First-principles data

- La2GaAlN4 (I-4): HSE06 hybrid DFT calculated band gap 3.20 eV
- Sc5Al3 (P6_3/mcm): r2SCAN meta-GGA calculated band gap 0.00 eV
- Sr10Sb2Te7 (I-4m2): r²SCAN+rVV10 calculated band gap 0.71 eV
- Ca5Ta4O15 (P321): DD-RSH-CAM with spin-orbit coupling calculated band gap 6.36 eV
- PZT 20/80 (Cmm2): DD-RSH-CAM with spin-orbit coupling calculated band gap 3.76 eV
- Ti3TaVO11 (P2_1/m): HSE06 hybrid DFT calculated band gap 2.14 eV
- Cs2Tl2Pb (C2/c): r2SCAN meta-GGA calculated band gap 0.00 eV
- calcium iridate (Pnma): r2SCAN meta-GGA (remark: without spin-orbit coupling) calculated band gap 0.27 eV; vs measured: CaIrO3 (post-perovskite, Cmcm): band gap 0.34 eV (resistivity)
- Al2SbAs (Pmn2_1), start: r²SCAN: GW (G0W0@r²SCAN) calculated band gap 1.67 eV
- Co5Ir4 (Cmcm): r2SCAN meta-GGA calculated band gap 0.00 eV
- Ba3HfTi2O9 (P-3m1): HSE06 hybrid DFT calculated band gap 3.67 eV
- hafnium pyroarsenate (P2_1): r2SCAN meta-GGA calculated band gap 4.77 eV
- InAl7Sb8 (C2): r²SCAN+rVV10 calculated band gap 1.43 eV
- Ni2InAl (Fm-3m): r2SCAN meta-GGA calculated band gap 0.00 eV
- Ca3PbSn4O12 (Pm): r2SCAN meta-GGA calculated band gap 2.31 eV
- Fe3Co2As4 (P42/m): r2SCAN meta-GGA calculated band gap 0.00 eV
- ZnSc3Ga5TiO15 (C2/m): an optimally tuned hybrid with spin-orbit coupling calculated band gap 5.51 eV
- FeNiGa4 (P4/mmm): HSE06 hybrid DFT calculated band gap 0.00 eV
- Sc3GaB4 (P-6m2): r2SCAN meta-GGA calculated band gap 0.00 eV
- Ni4Zn2AlGe (Pmmm): r2SCAN meta-GGA calculated band gap 0.00 eV
- CuPt3O6 (Cmmm): r2SCAN meta-GGA calculated band gap 0.00 eV
- Cs5HI4 (P4/m): r²SCAN+rVV10 calculated band gap 3.49 eV
- KLiO (P4/nmm): HSE06 hybrid DFT calculated band gap 3.10 eV
- MgAl2Te2S2 (C2): HSE06 hybrid DFT calculated band gap 2.54 eV
- HfTe8 (R-3): r²SCAN+rVV10 calculated band gap 0.69 eV
- Na2Mg2NiGa4Al18Ti2O41 (C2/m): HSE06 hybrid DFT calculated band gap 3.97 eV
- NaSr5GeSe5 (Pm): r²SCANh calculated band gap 2.23 eV
- HfW2O6 (P21/c): r2SCAN meta-GGA calculated band gap 0.00 eV
- K4H(OH)3 (R3m): HSE06 hybrid DFT calculated band gap 5.33 eV
- W3Mo2O15 (P2_1/m): HSE06 hybrid DFT calculated band gap 2.61 eV
- In2Mo2N3 (P-6m2): r²SCAN+rVV10 calculated band gap 0.00 eV
- PbSiO4 (I4_1/amd): HSE06 hybrid DFT calculated band gap 1.93 eV